DFT results

PET-OMat-S (machine-learned potential) run on Ti3NbMn4 intermetallic [Pmmm] finished: volume = 13.6 Å³ per atom
HSE06+D3 run on C6N4 [P21/c], external pressure of 4 GPa finished: volume = 12.7 Å³ per atom
AM05 run on stannite Cu2HgSnSe4, (001)-plane biaxial strain: -1% finished: volume = 24.9 Å³ per atom [experiment: unstrained Cu2HgSnSe4 (I-42m): volume = 24.25 Å³/atom (diffraction)]
HSE12 run on YRh2B2C [I4/mmm] finished: volume = 12.1 Å³ per atom
PBEsol run on UGeSe [I4/mmm] finished: volume = 20.4 Å³ per atom [experiment: volume = 21.87 Å³/atom (diffraction)]
PBEsol run on Al3B2Sb5 [I-4m2] finished: volume = 24.4 Å³ per atom
vdW-DF run on LaSO [Cmce] finished: volume = 20.7 Å³ per atom [experiment: volume = 19.43 Å³/atom (diffraction)]
HSE06 run on lanthanum gold zinc arsenide LaAuZnAs2 [P3m1] finished: volume = 22.7 Å³ per atom
rev-vdW-DF2 run on FeCl2F6 [R-3], at 4.5 GPa finished: volume = 12.9 Å³ per atom
PET-MAD-S 1.6 (machine-learned potential) run on tin lead selenide SnPb4Se5 [R-3m], -2.4% [1-100] uniaxial strain finished: volume = 29.0 Å³ per atom
PBEsol+U run on NaIO3 [Pm-3m] finished: volume = 13.9 Å³ per atom [experiment: NaIO3 (Pna21): volume = 14.94 Å³/atom (diffraction)]
PBEsol run on V4MnMo3 intermetallic [P4/mmm], P4/mmm chemical order, 33% hetero-pairs finished: volume = 13.4 Å³ per atom
PBEsol run on AuYO2 [R-3m] finished: volume = 16.2 Å³ per atom
PET-OMat-S (machine-learned potential) run on tantalum palladium silicide TaPd5Si [P4/mmm] finished: volume = 15.5 Å³ per atom
PET-OMAD-S (machine-learned potential) run on AgNi8In3 intermetallic [R3m] finished: volume = 13.1 Å³ per atom
OFR2 run on zirconium boride ZrB12 [Fm-3m], (111)-plane biaxial strain: +1.2% finished: volume = 8.0 Å³ per atom [experiment: unstrained ZrB12 (Fm-3m): volume = 7.81 Å³/atom (140 K, diffraction)]
PET-OMat-S (machine-learned potential) run on In4AsSb3 [I222] finished: volume = 27.1 Å³ per atom
PBEsol run on Sc5RhAu4 intermetallic [P4/mmm] finished: volume = 18.4 Å³ per atom
r2SCAN run on hafnium niobium molybdenum arsenide HfNb2MoAs4 [Pmm2] finished: volume = 17.7 Å³ per atom
r2SCAN+D3(BJ) run on urea (CH4N2O), external pressure of 3 GPa finished: volume = 7.8 Å³ per atom [experiment: CH4N2O (P-421m) at ambient pressure: volume = 9.17 Å³/atom (148 K, diffraction)]
SevenNet-l3i5 (machine-learned potential) run on HfZrNbSb [I4/mmm] finished: volume = 21.5 Å³ per atom
SevenNet-0+D3(BJ) (machine-learned potential) run on CaS2C2O6F6 [R-3] finished: volume = 15.4 Å³ per atom
PET-OMat-S (machine-learned potential) run on NpN [P63mc] finished: volume = 18.2 Å³ per atom
PET-OMat-S (machine-learned potential) run on PdAuAg2Sn6 intermetallic [P2] (remark: doubtful: it relaxed to a cell whose proportions differ from the given one's by over 8%) finished: volume = 24.1 Å³ per atom